Calculated properties

With Boltzmann equation in r2SCAN, we obtain for Ba1 Cu1 Dy1 Te3 (Cmcm) a share of the lattice thermal conductivity that is tunnelling between modes at 300 K by the Boltzmann equation in r2SCAN of 10.01 %, a ratio of the best direction's lattice thermal conductivity to the worst's at 300 K by the Boltzmann equation in r2SCAN of 2.48, a lattice thermal conductivity in its worst direction at 300 K by the Boltzmann equation in r2SCAN of 0.81 W/(m K), a mean width of the phonons, as a share of their frequency, at 300 K by the Boltzmann equation in r2SCAN of 2.94 % and a mean lattice thermal conductivity in r2SCAN at 300 K of 1.3 W/(m K).
Calculations on 1T-SnSe2 (P-3m1) with Boltzmann equation in r2SCAN+rVV10 yield a share of the lattice thermal conductivity that is tunnelling between modes at 300 K by the Boltzmann equation in r2SCAN of 1.07 %, a ratio of the best direction's lattice thermal conductivity to the worst's at 300 K by the Boltzmann equation in r2SCAN of 6.48, a lattice thermal conductivity in its worst direction at 300 K by the Boltzmann equation in r2SCAN of 1.49 W/(m K), a mean width of the phonons, as a share of their frequency, at 300 K by the Boltzmann equation in r2SCAN of 1.54 % and a mean lattice thermal conductivity at 300 K by the Boltzmann equation in r2SCAN of 6.95 W/(m K). As measured, SnSe2 (P-3m1) has a thermal conductivity of 0.9 W/(m K) (single crystal, along c, 300 K, laser flash).
Calculations on Mg3 O8 V2 (Cmce) with Boltzmann equation in r2SCAN yield a share of the lattice thermal conductivity that is tunnelling between modes at 300 K by the Boltzmann equation in r2SCAN of 6.00 %, a ratio of the best direction's lattice thermal conductivity to the worst's at 300 K by the Boltzmann equation in r2SCAN of 1.22, a lattice thermal conductivity in its worst direction at 300 K by the Boltzmann equation in r2SCAN of 8.65 W/(m K), a mean width of the phonons, as a share of their frequency, at 300 K by the Boltzmann equation in r2SCAN of 1.40 % and a mean lattice thermal conductivity at 300 K by the Boltzmann equation in r2SCAN of 9.50 W/(m K).
With Boltzmann equation in r2SCAN+rVV10, we obtain for Se2 Si1 (P2$_{1}$/c) a share of the lattice thermal conductivity that is tunnelling between modes at 300 K by the Boltzmann equation in r2SCAN of 10.29 %, a ratio of the best direction's lattice thermal conductivity to the worst's at 300 K by the Boltzmann equation in r2SCAN of 2.78, a lattice thermal conductivity in r2SCAN with dispersion forces at 300 K in the worst direction of 0.621 W/(m K), a mean width of the phonons, as a share of their frequency, in r2SCAN with dispersion forces at 300 K of 1.3 % and a mean lattice thermal conductivity at 300 K by the Boltzmann equation in r2SCAN of 1.21 W/(m K).